PbSnSSe (P4/mmm) by DFT-LDA => volume 25 Å³/atom
A7 elemental antimony by PET-MAD-S 1.6 (machine-learned potential) => volume 32 Å³/atom; vs experiment: volume 30.14 Å³/atom (diffraction)
MnFe3Ni3Co (Amm2), 1 + 1 superlattice by DFT (PBEsol) => volume 11 Å³/atom
AlGaPAs (Pmm2), 3 + 3 superlattice by DFT (PBEsol) => volume 22 Å³/atom
FeCoB2 (Pmn21) by PET-OMat-S (machine-learned potential) => volume 8 Å³/atom
NbSSe (Cm) by PBE+D3(BJ) => volume 20 Å³/atom
HfTiMo2CN3 (P3m1), 1 + 1 superlattice by MACE-MPA-0 (machine-learned potential) => volume 11 Å³/atom
LaTeBr (Pnma) by MACE-MPA-0 (machine-learned potential) => volume 31 Å³/atom